Calculated properties

At the PBEsol level, tetragonal CaMgIn [No. 129] shows an energy of formation of -0.35 eV/atom.
According to PET-OMAD-S (machine-learned potential), monoclinic Ta2WCN2 [No. 6] has an energy of formation of -0.72 eV/atom.
At the HSE06 level, BaLaF5 [C2/c] shows an energy of formation of -4.21 eV/atom.
According to r2SCAN+D3(BJ), half-Heusler LiCdP has an energy of formation of -0.58 eV/atom.
According to vdW-DF, Mo2PtNi [Pmmm] has an energy of formation of -0.13 eV/atom.
According to PBEsol, tetragonal Hf2Pt2AlSb [No. 122] has an energy of formation of -0.99 eV/atom.
According to MACE-MPA-0 (machine-learned potential), tetragonal NaHgSbSe4 [No. 82] (remark: doubtful: it relaxed to a cell whose proportions differ from the given one's by over 8%) has an energy of formation of -0.34 eV/atom.
According to PBEsol, orthorhombic Ce2Co2Si5Ge [No. 38] has an energy of formation of -0.75 eV/atom.
At the MACE-MPA-0 (machine-learned potential) level, monoclinic SrIn2O4 [No. 5] shows an energy of formation of -2.01 eV/atom.
According to MACE-MPA-0 (machine-learned potential), monoclinic CaZrGe2O7 [No. 5] has an energy of formation of -2.61 eV/atom.
According to PBEsol, trigonal HfHgTe2 [No. 156] has an energy of formation of -0.54 eV/atom.
According to PET-OMAD-S (machine-learned potential), tetragonal Zr2Ga [No. 139] has an energy of formation of -0.39 eV/atom. Experiment gives Zr2Ga (I4/mcm) a formation enthalpy of -160 kJ/mol, or -0.553 eV per atom (give or take 0.022, by direct synthesis calorimetry).
According to r²SCAN, KCs4CuO2Se [P4/mmm] has an energy of formation of -1.20 eV/atom.
At the PET-OMAD-S (machine-learned potential) level, rhombohedral KN3 [No. 166] shows an energy of formation of -0.25 eV/atom. Experiment gives KN3 (I4/mcm) a formation enthalpy of -1.4 kJ/mol (298 K).
At the LDA level, monoclinic Sc6InGa2S3 [No. 12] (remark: doubtful: it includes the strain energy of another functional's geometry) shows an energy of formation of -1.37 eV/atom.
According to PBEsol, orthorhombic Ca2Cu2Sn [No. 65] has an energy of formation of -0.32 eV/atom.